r2SCAN meta-GGA gives cubic TaFe4Rh in F-43m, No. 216 an average DOS within approximately ±0.4 eV of the Fermi level of 0.827 states/eV per atom, a spin polarisation near the Fermi level of -36.82 % and a max. atomic spin moment m_s of 2.375 Bohr magnetons. HSE06 hybrid DFT predicts that orthorhombic ordered Ga0.5Al0.5As0.5Sb0.5 in Pmc21, No. 26 has an average volume per atom of 25.9 Å³ per atom. BEEF-vdW predicts that a neutral Ga vacancy defect (14-fold site) in orthorhombic Co5Ga3 in Cmmm, No. 65 (supercell size: 32 atoms) has an average DOS within approximately ±0.4 eV of the Fermi level of 1.048 states/eV per atom, a spin polarisation near the Fermi level of -47.29 %, a total spin moment per cell of 18.83 Bohr magnetons and a max. atomic spin moment m_s of 1.855 Bohr magnetons. MACE-MPA-0 (machine-learned potential) gives rhombohedral Rb3K2AgSb2(11-20) surface in R-3m, No. 166 (film thickness 9.1 Å) a surface formation energy of 0.26 J/m2. HSE06 hybrid DFT gives monoclinic Zr6MoAg(1 0 0) surface in C2/m, No. 12 (film thickness 11.6 Å) a WF of 3.83 eV. HSE06 hybrid DFT gives trigonal MgBeZn2Te4(11-20) surface in P3m1, No. 156 (film thickness 4.2 Å) an E_vac − E_CBM of 2.55 eV. r2SCAN meta-GGA gives the (11-20) surface of Cd3ZnS2Te2 in P3m1 (6.4 Å film) an IP of 5.89 eV. DFT (PBEsol) predicts that tetragonal WCoNi2(1 0 0) surface in I4/mmm, No. 139 (film thickness 7.0 Å) has a surface formation energy of 3.25 J/m2. r2SCAN+SOC gives tetragonal SrMgIrGe2 in I-4m2, No. 119 an average DOS within approximately ±0.4 eV of the Fermi level of 0.515 states/eV per atom. r2SCAN+rVV10 gives Sn incorporated on the Si sublattice in trigonal Sc3PdAl3Si2 in P31m, No. 157 (site fraction 1/6) a substitution energy E_sub of 0.78 eV. DFT (PBEsol) predicts that cubic Ba2FeBiO6(1 1 0) surface in Fm-3m, No. 225 (film thickness 5.8 Å) (remark: not the ground state) has a magnetic moment per atom of 0.30 Bohr magnetons per atom. r2SCAN meta-GGA gives ScAuSi in P-6m2 a computed energy gap of 0.00 eV. r2SCAN meta-GGA gives Ge5S2Se2Te in Cm (remark: doubtful: it includes the strain energy of another functional's geometry) a formation energy per atom of -0.12 eV atom⁻¹. MACE-MPA-0 (machine-learned potential) predicts that orthorhombic ordered Cs0.75Rb0.25CO in Amm2, No. 38 has a highest phonon frequency at q = 0 for the cell used in the calculation of 1958 cm-1. r2SCAN meta-GGA gives the (10-10) surface of Y3PtPd2In3 in P-62m (13.1 Å film) (remark: doubtful) an average DOS within approximately ±0.2 eV of the Fermi level of 0.642 states/eV per atom. HSE06 hybrid DFT predicts that the (100) surface of HfGe in Cmcm (9.3 Å film) has a WF of 4.35 eV. HSE06 hybrid DFT gives tetragonal Sr4BiTe2Br(1 0 0) surface in I4/mmm, No. 139 (film thickness 16.4 Å) a computed energy gap of 1.66 eV. r2SCAN+D3(BJ) gives an isolated sheet of trigonal H2P2ZrO6 in P-3, No. 147 (layer count 2) a thickness d from the bottommost to the topmost atom of 11.53 angstrom. r2SCAN meta-GGA predicts that a neutral P vacancy defect (next to 1 Ga and 3 In) in trigonal ordered In0.25Ga0.75P0.5As0.5 in P3m1, No. 156 (supercell size: 32 atoms) has an average outward breathing displacement of the defect's nearest neighbours of -0.159 angstrom and a maximum displacement of a host atom from its unrelaxed position of 0.355 angstrom. HSE06 hybrid DFT gives the (101) surface of Co2Pt3Cu in P4/mmm (5.2 Å film) a computed energy gap of 0.00 eV. vdW-DF3-opt2 predicts that Mn substituting for Mo in MoAl5 in P6322 (12.5% Mn) has an average DOS within approximately ±0.4 eV of the Fermi level of 0.225 states/eV per atom. MS-B86bl gives a (11-20) film of SrBiO3 (about 12 Å thick (on the ordered crystal's own axes), with Se for the outermost O) a computed direct gap E_g,dir of 1.048 eV. r2SCAN meta-GGA predicts that F incorporated on the O sublattice (site 1 of 2) in orthorhombic barium dioxide in Cmce, No. 64 (site fraction 1/16) has a substitution energy E_sub of -2.17 eV. HISS predicts that Cs2PdTeSe in Pmc21 has a Hill shear modulus of 6.42 GPa, a Hill-averaged Young's modulus of 17.73 GPa, a highest phonon frequency at q = 0 for the cell used in the calculation of 228.4 cm-1, a Voigt-Reuss-Hill Poisson ratio ν_VRH of 0.380, a polycrystalline P-wave velocity of 2.470 km s⁻¹ and a S-wave velocity of the polycrystalline material of 1.085 km s⁻¹. MGGAC predicts that tetragonal Ba2TaO4 in I4/mmm, No. 139 has an average DOS within approximately ±0.2 eV of the Fermi level of 0.305 states/eV per atom. r2SCAN+rVV10 predicts that the (11-20) surface of CoNiCu3 in R3m (6.2 Å film) has a magnetic moment per atom of 0.52 Bohr magnetons per atom. r2SCAN meta-GGA predicts that hexagonal La3NiSn(10-10) surface in P63/mmc, No. 194 (film thickness 12.8 Å) has an average DOS within approximately ±0.2 eV of the Fermi level of 1.014 states/eV per atom. vdW-DF3-opt1 gives hexagonal V2ZnN in P63/mmc, No. 194 an average DOS within approximately ±0.4 eV of the Fermi level of 0.677 states/eV per atom. r2SCAN meta-GGA predicts that cubic AgCu3V4O12 in Im-3, No. 204 has a unit-cell edge length a of 7.237 angstrom. In the lab, it shows a = 7.279 Å (300 K, powder diffraction). r2SCAN meta-GGA predicts that orthorhombic RbK2Cl3(0 1 0) surface in Immm, No. 71 (film thickness 6.4 Å) has an avg. NN distance r_NN of 3.146 angstrom, a film thickness measured between the outermost atomic centers of 3.452 angstrom and a shortest interatomic distance of 3.116 angstrom. r2SCAN+SOC gives orthorhombic ordered Sn0.25Ge0.75 in Imm2, No. 44 (remark: doubtful: it includes the strain energy of another functional's geometry) a formation energy per atom of 0.08 eV atom⁻¹. PET-OMAD-S (machine-learned potential) gives a neutral Sc vacancy in Sc2ZrGaN in P4/mmm (30-atom cell, from the pure elements) a ΔE_f of 2.06 eV.